Computed values

Task: estimate the GW (G0W0 from PBE) result for arsenic(III) sulfide (As₂S₃) in C2/m (in the unit cell of As₂Se₃).
Answer: computed band gap 1.2 eV
Measurements on unstrained As2S3 (amorphous) find an optical gap of 2.32 eV (Tauc plot).

Task: estimate the MACE-MPA-0 (machine-learned potential) result for RuCoNi₂Si₈ in R3̄m (remark: without LO-TO splitting).
Answer: top zone-centre optical mode 343 cm^-1

Q: What does DFT-PBE give for TiMoSi₄ in F222?
A: The V/N is 14 Å^3/atom.

Task: estimate the DFT-r2SCAN result for La2CH2 in I-4m2.
Answer: wavenumber of the lowest-lying optical phonon at the Brillouin zone centre (negative if imaginary) -148.8 cm^-1

Q: What does DFT-PBE give for CaMnF4 in I4/mcm (+2.4% biaxial strain in the (001) plane)?
A: The strain along the (001) plane normal is -1.145 %.

Task: estimate the DFT-PBE result for ordered PtSSe₀.₂₅Te₀.₇₅ in R3m.
Answer: average electron effective mass 0.35 mₑ

Q: What does PBE+U give for Bi2Cr3SbO9 in C2/m?
A: The V/N is 12 Å^3/atom.

Q: What does PET-MAD-S 1.6 (machine-learned potential) give for ordered In₀.₇₅Ga₀.₂₅P₀.₂₅Sb₀.₇₅ in Amm2?
A: The formation energy is -0.2 eV atom⁻¹.

Q: What does PET-OMat-S (machine-learned potential) give for PbZn2N2 in P2/m?
A: The bulk modulus B0 is 58 GPa.

Q: What does MACE-MPA-0 (machine-learned potential) give for ordered In₀.₃₇₅Ga₀.₆₂₅N in Pm (biaxial ε∥ = +0.5%, (001) plane)?
A: The elastic strain energy is 0.534 meV/atom and the mean in-plane stress σ∥ (positive = tensile) is 1.294 GPa.

Q: What does DFT-PBEsol give for ordered Na₀.₅Li₀.₅Ga₄ in C2/m?
A: The N(E) within ~0.2 eV of EF is 0.209 states/eV per atom.

Q: What does DFT (LDA) give for a 2D sheet of lead selenide (PbSe) (uniaxial ΔL/L0 = +1% along the in-plane direction orthogonal to a shortest lattice vector)?
A: The conduction band minimum below the vacuum level is 3.6 eV.

Task: estimate the DFT-PBE result for 8H-ZnS in P63mc (+1.5% uniaxial strain along [0001]).
Answer: V/N 20 Å^3/atom
As measured, unstrained ZnS (8-layer polytype, P63mc) has a volume of 19.71 Å³/atom (diffraction).

Task: estimate the DFT-PBEsol result for HfSnO₄ in Cmmm ((001)-plane biaxial strain: +2.4%, cell clamped out of plane).
Answer: wavenumber of the lowest-lying optical phonon at the Brillouin zone centre (negative if imaginary) 118.5 cm^-1

Q: What does rev-vdW-DF2 give for Si₆C₅Ge in P3m1?
A: The N(E) within ~0.4 eV of EF is 0.149 states/eV per atom.

Task: estimate the DFT-PBEsol result for ZrMoN2 in P-6m2 (-0.5% biaxial strain in the (0001) plane).
Answer: length of lattice vector a 3.605 Å, cell parameter along the c axis 4.429 Å, density ρ 7.167 g cm⁻³, average distance from each atom to its closest neighbor 2.081 Å, min. N–1NN distance 2.081 Å and maximum first-shell N–neighbour separation r_max 2.215 Å

Task: estimate the MACE-MPA-0 (machine-learned potential) result for Ni2IrCuAl2 in P-4m2 (remark: without LO-TO splitting).
Answer: top zone-centre optical mode 366 cm^-1

Q: What does vdW-DF-C09 give for divanadium nitride (V₂N) in P3̄1m (in the unit cell of Ta₂N)?
A: The computed band gap is 0.0 eV.

Task: estimate the HSE06@PBE result for ordered AlTe₀.₂₅Se₀.₂₅S₀.₅ in P3m1.
Answer: computed band gap 1.0 eV

Task: estimate the DFT-r2SCAN result for TiW in Pm-3m.
Answer: V/N 16 Å^3/atom

Q: What does HSE06@PBE give for Ga₂AlN₃ in P3m1 (biaxial ε∥ = +2.4%, (101̄0) plane)?
A: The computed band gap is 3.0 eV.
Experimentally, Ga2AlN3 (alloy, P63mc) has a band gap of 4.09 eV (film, photoluminescence peak).

Task: estimate the GFN1-xTB (tight binding) result for PbSi4C5 in P3m1.
Answer: hole eff. mass (directional harmonic avg.) 1.562 mₑ

Task: estimate the DFT-PBE result for aluminum oxide (Al₂O₃) in R3̄.
Answer: hole eff. mass (directional harmonic avg.) 1.972 mₑ

Task: estimate the revPBE result for PbCdS₂ in R3m.
Answer: V/N 32 Å^3/atom